Task: estimate the PBE+U result for BaVO3 [P1].
Answer: largest atomic spin magnetic moment 1.810 Bohr magnetons

Task: estimate the DFT-PBE result for C15 HfCo₂ [Fd3̄m] (↑↓↑↓ spin stacking of (001) planes).
Answer: largest atomic spin magnetic moment 0.000 Bohr magnetons and ΔE vs. the FM-initialized calculation 5.25 meV per Co atom

Q: What does DFT-HSE06 give for Zr2WVO8 [Cmmm] (-1% biaxial strain in the (001) plane)?
A: The largest atomic spin magnetic moment is 2.375 Bohr magnetons.

Measurements on unstrained MnCO3 (calcite, R-3c) find an ordered moment of 5 μB (for Mn).
Q: What does DFT-r2SCAN give for rhodochrosite (MnCO3) [R-3c] (-0.5% biaxial strain in the (10-10) plane)?
A: The largest atomic spin magnetic moment is 4.560 Bohr magnetons, the E(ε) − E(0) is 0.333 meV per atom and the avg. in-plane stress (+ = tension) is -0.874 GPa.

Task: estimate the DFT-PBEsol result for FeLa₂BiO₆ [R3̄].
Answer: largest atomic spin magnetic moment 3.749 Bohr magnetons

Task: estimate the PBE+U result for K₂ZnMn₂O₆ [C222₁].
Answer: largest atomic spin magnetic moment 3.120 Bohr magnetons

Experimentally, Li2CoCl4 (Cmmm) has an ordered moment of 2.19 μB (low temperature orthorhombic, for Co, 3.5 K, neutron powder diffraction).
Task: estimate the PBE0 result for Li₂CoCl₄ [Cmmm].
Answer: largest atomic spin magnetic moment 2.658 Bohr magnetons

Q: What does DFT-PBE give for Sr₃V₇B₂ [P6₃/mmc]?
A: The largest atomic spin magnetic moment is 2.530 Bohr magnetons.

Task: estimate the DFT-PBE result for NiMn [P4/mmm] (+1.5% uniaxial strain along [001], other dimensions held).
Answer: largest atomic spin magnetic moment 2.827 Bohr magnetons

Q: What does DFT-HSE06 give for NaCr₂S₄ [P2/m]?
A: The largest atomic spin magnetic moment is 2.787 Bohr magnetons.

Q: What does DFT-r2SCAN give for K₃V₃O₈ [P3̄m1]?
A: The largest atomic spin magnetic moment is 1.760 Bohr magnetons.

Task: estimate the DFT (LDA) result for MnFeBr₆ [R3] ((0001) plane strained biaxially by +1.2%).
Answer: largest atomic spin magnetic moment 3.776 Bohr magnetons

Task: estimate the PBE+U result for CrMnSnO₆ [P4₂nm].
Answer: largest atomic spin magnetic moment 3.150 Bohr magnetons

Q: What does DFT-HSE06 give for Cd₃Mn₂Te₅ [R3̄m] (ferromagnetic)?
A: The largest atomic spin magnetic moment is 4.496 Bohr magnetons.

Measurements on unstrained FeF2 (rutile, P42/mnm) find an ordered moment of 4.05 μB (powder, for Fe, neutron diffraction).
Q: What does WC give for rutile FeF2 [P42/mnm] (+2% biaxial strain in the (001) plane, other dimensions held)?
A: The largest atomic spin magnetic moment is 3.778 Bohr magnetons.

Experimentally, unstrained FePS3 (monoclinic layered, C2/m) has an ordered moment of 4.52 μB (single crystal, for Fe, 2 K, single-crystal neutron diffraction).
Task: estimate the DFT-r2SCAN result for iron thiophosphate [C2/m] ((001) plane strained biaxially by -2.4%) (remark: not the ground state).
Answer: largest atomic spin magnetic moment 3.272 Bohr magnetons

Q: What does DFT-r2SCAN give for Na₄Ti₃V₂O₁₂ [P3̄]?
A: The largest atomic spin magnetic moment is 1.040 Bohr magnetons.

Task: estimate the DFT-PBE result for Ta₃Fe₂Rh [Cmmm].
Answer: largest atomic spin magnetic moment 1.530 Bohr magnetons

As measured, VMoO5 (P4/n) has an ordered moment of 0.41 μB (for V, 2 K, neutron powder diffraction).
Task: estimate the DFT-r2SCAN result for vanadyl molybdate [P4/n].
Answer: largest atomic spin magnetic moment 0.980 Bohr magnetons

Task: estimate the revPBE result for Mn2BiCl [P3m1].
Answer: largest atomic spin magnetic moment 4.016 Bohr magnetons

Task: estimate the DFT (LDA) result for MnSnCl₆ [R3] (+3% (0001) biaxial strain, out-of-plane dimension fixed).
Answer: largest atomic spin magnetic moment 4.726 Bohr magnetons

Task: estimate the DFT-PBEsol result for CsGaRe₂O₆ [P4/mmm] (remark: doubtful).
Answer: largest atomic spin magnetic moment 0.111 Bohr magnetons

Q: What does DFT-r2SCAN give for AgCoGaF6 [P321]?
A: The largest atomic spin magnetic moment is 2.780 Bohr magnetons.

Q: What does LAK give for Mn3S2Se [I-4m2] (spins alternating (100) planes)?
A: The largest atomic spin magnetic moment is 4.303 Bohr magnetons.